First-principles data

Task: estimate the DFT (r2SCAN) result for VCuI$_{2}$F in P2/m.
Answer: highest spin moment of any atom 2.657 μB

Q: What does hybrid DFT (HSE06) give for cubic perovskite BaRuO3 in Pm-3m?
A: The highest spin moment of any atom is 1.356 μB.

Q: What does HSE03 give for SrRuO$_{3}$ (strontium ruthenium oxide) in Imma (+1.5% isotropic strain within the (001) plane)?
A: The highest spin moment of any atom is 1.177 μB.
Measurements on unstrained SrRuO3 (perovskite, Pnma) find an ordered moment of 1.4 μB (for Ru, neutron diffraction).

Q: What does DFT-PBE give for CrFeO3 in R-3?
A: The highest spin moment of any atom is 3.760 μB.

Q: What does DFT (r2SCAN) give for Sr$_{5}$Ni$_{2}$BiO$_{10}$ (strontium nickel bismuth oxide) in I4/mmm?
A: The highest spin moment of any atom is 0.880 μB.

Task: estimate the DFT-PBEsol result for In$_{2}$MnFeO$_{6}$ (indium manganese iron oxide) in P$\bar{6}$m2.
Answer: highest spin moment of any atom 3.849 μB

Q: What does DFT (r2SCAN) give for LiPdCoF$_{6}$ (lithium palladium cobalt fluoride) in P4$_{2}$nm?
A: The highest spin moment of any atom is 2.860 μB.

Task: estimate the DFT-PBE result for Zr$_{2}$V$_{3}$C$_{2}$N$_{3}$ in I4mm (in the Zr$_{2}$Nb$_{3}$C$_{2}$N$_{3}$ lattice) (remark: doubtful: differences from other cells or methods may come from unequal k-meshes, smearings or other settings).
Answer: highest spin moment of any atom 0.925 μB

Task: estimate the DFT-PBE result for TaCoB (tantalum cobalt boride) in Pmmn.
Answer: highest spin moment of any atom 0.000 μB

Task: estimate the r2SCAN+rVV10 result for CdMnSe$_{2}$ (cadmium manganese selenide) in I4$_{1}$/amd.
Answer: highest spin moment of any atom 4.430 μB

Q: What does hybrid DFT (HSE06) give for NaCl-type GdN?
A: The highest spin moment of any atom is 6.879 μB.
In experiments on GdN (Fm-3m), the ordered moment is 7 μB (film, 79.4 nm, for Gd, SQUID saturation magnetisation).

Q: What does PBE+U give for NbV$_{3}$O$_{8}$ (niobium vanadium oxide) in Cm?
A: The highest spin moment of any atom is 1.840 μB.

Q: What does PBE+U give for rutile MnF$_{2}$?
A: The highest spin moment of any atom is 4.693 μB.
In experiments on it, the ordered moment is 4.98 μB (rutile, for Mn, extrapolated to 0 K).

Task: estimate the DFT (r2SCAN) result for CsFeZrF7 in Cmcm.
Answer: highest spin moment of any atom 3.730 μB

Task: estimate the DFT (LDA) result for rutile-type VF$_{2}$.
Answer: highest spin moment of any atom 3.036 μB

Q: What does LAK give for ScBi$_{2}$FeO$_{6}$ (scandium bismuth iron oxide) in R3 ((0001)-plane biaxial strain: +2.25%, cell clamped out of plane) (remark: not the ground state)?
A: The highest spin moment of any atom is 4.128 μB.

Q: What does DFT-PBEsol give for Gd$_{2}$O$_{2}$S in P$\bar{3}$m1 (in the Lu$_{2}$O$_{2}$S lattice)?
A: The highest spin moment of any atom is 6.872 μB.
Experimentally, unstrained Gd2O2S (P-3m1) has an ordered moment of 6.78 μB (powder, for Gd, 1.8 K, magnetisation plateau above 12 T).

Task: estimate the DFT-PBE result for rhombohedral BiFeO$_{3}$ (under 7.5 GPa).
Answer: highest spin moment of any atom 3.627 μB
When BiFeO3 (rhombohedrally distorted perovskite, R3c) at ambient pressure is measured, the ordered moment is 4.11 μB (single crystal, for Fe).

Task: estimate the DFT (r2SCAN) result for V3Ag2GaO8 in C2/m.
Answer: highest spin moment of any atom 1.810 μB

Q: What does PBE+U give for NaMnO$_{2}$ (sodium manganese oxide) in P$\bar{1}$?
A: The highest spin moment of any atom is 3.570 μB.
In the lab, it shows an ordered moment of 2.92 μB (for Mn, neutron powder diffraction).

Q: What does PBE+U give for BaCrO$_{2}$ (barium chromium oxide) in P4/mmm (-1% isotropic strain within the (001) plane)?
A: The highest spin moment of any atom is 3.432 μB.

Task: estimate the DFT-PBE result for high-temperature clinopyroxene LiCrSi$_{2}$O$_{6}$ (alternating spin-up and spin-down (001) planes).
Answer: highest spin moment of any atom 2.333 μB and energy difference ΔE relative to the ferromagnetically initialised solution -6.67 meV per Cr atom
As measured, LiCrSi2O6 (monoclinic pyroxene, low-temperature, P21/c) has an ordered moment of 2.06 μB (powder, for Cr, neutron diffraction).

Task: estimate the DFT (r2SCAN) result for Cs2K2Fe3O6 in C2/m.
Answer: highest spin moment of any atom 3.550 μB

Q: What does PBE+U give for Cs$_{2}$KMn$_{3}$F$_{9}$ (cesium potassium manganese fluoride) in R3m?
A: The highest spin moment of any atom is 4.660 μB.